Simulation summary

| formula | space group | theory | volume [Å³/atom] | observed |
|---|---|---|---|---|
| La2MnO6Ti | P2_1/c | DFT-r2SCAN | 12.7 | - |
| CuC2H4SI | P4/n | r2SCAN+rVV10 | 13.9 | - |
| ordered Sc3Se0.5S1.5 | P2_1/m | DFT-r2SCAN | 19.6 | - |
| S5Ta | P2_1/m | r2SCAN+D4 | 21.6 | - |
| Al5Sb3Te3 | Cm | r2SCAN+rVV10 | 30.4 | - |
| AsMgNa | P4/nmm | r2SCAN+rVV10 | 22.6 | volume = 23.18 Å³/atom (diffraction) |
| F6GeZn | R-3 | DFT-r2SCAN | 11.8 | - |
| La4LiNiO8 | Cmmm | DFT-r2SCAN | 12.9 | - |
| antiperovskite InMn3N | Pm-3m | r2SCAN+rVV10 | 13.5 | - |
| V4W3Al | R3m | DFT-r2SCAN | 14.5 | - |
| C5TaTi4 | I4/m | DFT-r2SCAN | 10.3 | - |
| Ca5Zn3 | I4/mcm | DFT-r2SCAN | 29.3 | - |
| Ru7B3 | P63mc | DFT-PBEsol | 11.2 | volume = 11.37 Å³/atom (diffraction) |
| Na2O4S-V | - | DFT-r2SCAN | 12.5 | volume = 12.67 Å³/atom (diffraction) |
| Al5Mn2 | P6_3/mmc | DFT-r2SCAN | 14.6 | - |
| NTi2Zn MAX phase | - | r2SCAN+rVV10 | 12.9 | - |
| Ag8AsHf4O32P7 | P1 | r2SCANh | 14.2 | - |
| Hf3In3Ir2 | P-62m | DFT-r2SCAN | 19.7 | - |
| AgHg2NO5 | Pnma | r2SCAN+D4 | 14.3 | volume = 14.63 Å³/atom (diffraction) |
| O9Se3Sm2 | P-1 | DFT-r2SCAN | 15.1 | - |
| In2S2Se | I4_1md | DFT-r2SCAN | 31.2 | - |
| Pb3SZr5 | P6_3/mcm | DFT-r2SCAN | 21.8 | - |
| BN2Zr4 | C2/m | DFT-r2SCAN | 14.8 | - |
| BiFeS5Sr2 | Pnma | r2SCAN+rVV10 | 24.1 | - |